## ZrTi2In5 (#139)
r²SCAN results
a-axis length: 4.287 angstrom
unit-cell parameter c: 17.93 angstrom

## strontium titanate (#74)
GGA-PBEsol results
calculated largest eigenvalue gap in the neighborhood of the Fermi level: 1.958 eV
calculated energy gap between occupied and unoccupied states: 1.958 eV
measured: SrTiO3 (Pm-3m): band gap 3.2 eV (powder, photoelectrochemical photocurrent spectrum)

## (1 0 0)-oriented NbNiAs surface (#62), 9.4 Å film
HSE06 results
remark: doubtful: it includes the strain energy of another functional's geometry
specific surface energy: 2.48 J/m²

## Na6WP4 (P63mc), S substituting for P (7-fold site), 1 in 16
HSE06 results
calculated largest eigenvalue gap in the neighborhood of the Fermi level: 1.204 eV
calculated energy gap between occupied and unoccupied states: 0.361 eV
total magnetic moment per cell: 1 μB
largest single-site spin moment (m_max): 0.609 μB

## Sc3TiIr4 (P4/mmm), (110) surface, 10.9 Å film
PET-MAD-S 1.6 (machine-learned potential) results
specific surface energy: 2.10 J/m²

## Sr2Au2Sb (Immm)
mBEEF results
remark: doubtful: it includes the strain energy of another functional's geometry
formation enthalpy: -0.90 eV/atom

## Tl2VClF5 (#107)
SCAN+rVV10 results
net magnetic moment μ: 0.11 μB per atom

## Cu2CdGeTe4 (#121)
HSE06 results
remark: doubtful
calculated largest eigenvalue gap in the neighborhood of the Fermi level: 0.686 eV

## PdTa2Te6 (C2/m), neutral Te vacancy (site 1 of 3), 27-atom cell
r2SCAN+rVV10 results
electronic density of states near the Fermi level (within about 0.4 eV): 0.376 states/eV per atom

## MoRh2Al (#123), O_i[0] defect, 32-atom cell, from the pure elements
TM results
remark: doubtful: it includes the strain energy of another functional's geometry
E_form: 0.78 eV

## Ni3Cu3Al2 (#156)
LDA results
electronic density of states near the Fermi level (within about 0.4 eV): 0.829 states/eV per atom
DOS spin polarization near E_F: -28.72 %
largest single-site spin moment (m_max): 0.529 μB

## Cd4Hg3S6Se (#1), Sb_S defect (site 6 of 6), 1 in 12
HSE06 results
remark: doubtful: it includes the strain energy of another functional's geometry
ΔE_sub: 2.17 eV

## Sr2Mo12PS15 (#146)
r²SCAN results
electronic density of states near the Fermi level (within about 0.4 eV): 0.476 states/eV per atom

## (11-20)-oriented Pt3Pd2Zn4 surface (#164), 6.4 Å film
HSE06 results
calculated band gap E_g: 0.00 eV

## Zn4Se3Te (#38), V_Zn[0] defect (next to 2 Se and 2 Te), 32-atom cell
r2SCAN+D3(BJ) results
calculated largest eigenvalue gap in the neighborhood of the Fermi level: 1.261 eV
calculated energy gap between occupied and unoccupied states: 0.000 eV

## ScNiCu (I4mm), (110) surface, 9.0 Å film
r²SCAN results
specific surface energy: 1.36 J/m²